{"formula": "Na3Cl2I", "sg": "P-3m1", "case": "+1.6% biaxial strain in the (0001) plane", "xc": "DFT-PBE", "computed bandgap energy [eV]": 3.05}
{"formula": "delta′-NbN", "sg": "P63/mmc", "case": "(0001)-plane biaxial strain: +2.4%", "xc": "PET-MAD-S 1.6 (machine-learned potential)", "volume per atom [Å^3/atom]": 11.2, "observed": "unstrained NbN (P63/mmc): volume 10.55 Å³/atom (diffraction)"}
{"formula": "tetragonal KFe2As2", "sg": "I4/mmm", "case": "-1.5% [110] uniaxial strain", "xc": "DFT-PBE", "density of states within about 0.2 eV of the Fermi energy [states/eV per atom]": 0.807, "spin polarisation near the Fermi level [%]": -59.76, "maximum site-projected spin moment [Bohr magnetons]": 1.000, "energy difference ΔE with respect to the unstrained lattice [meV atom⁻¹]": 1.273, "σ (uniaxial, tension positive) [GPa]": -1.286}
{"formula": "TiTaSe4", "sg": "Cmmm", "xc": "DFT (r2SCAN)", "density of states within about 0.2 eV of the Fermi energy [states/eV per atom]": 0.504}
{"formula": "trigonal PbCdTe2", "sg": "P3m1", "case": "pressure: 2 GPa", "xc": "DFT-PBE", "volume per atom [Å^3/atom]": 39.2}
{"formula": "trigonal Ga2Ge2Te5", "sg": "P-3m1", "case": "keeping the Sc2Ge2Te5 lattice", "xc": "r2SCAN+SOC", "density of states within about 0.2 eV of the Fermi energy [states/eV per atom]": 0.404}
{"formula": "hexagonal Li3P", "xc": "DFT-PBEsol", "static relative permittivity": 11.6}
{"formula": "monoclinic InTe", "sg": "C2/m", "xc": "PBE+D3(BJ)", "volume per atom [Å^3/atom]": 30.5, "observed": "InTe (Fm-3m): volume 29.22 Å³/atom (diffraction)"}
{"formula": "monoclinic Sn3Ge4Si3", "sg": "Cm", "case": "(11-20)-plane biaxial strain: +2%", "xc": "DFT (r2SCAN)", "maximum distance from Sn to its first-shell neighbors [Å]": 2.698, "strain component in the direction normal to (11-20) [%]": -1.039}
{"formula": "tetragonal FePdNi6", "sg": "P4/mmm", "xc": "PET-OMat-S (machine-learned potential)", "formation energy per atom [eV per atom]": -0.03}
{"formula": "K2NiF4-type Ba2SnO4", "case": "(001) biaxial strain, ε∥ = +3%, ε⊥ = 0", "xc": "HSE06@PBE", "computed Eg (direct) [eV]": 4.254}
{"formula": "hexagonal VCrS4", "sg": "P-6m2", "case": "keeping the MoCrS4 lattice", "xc": "r2SCAN+rVV10", "total magnetic moment per atom [μB/atom]": 0.50}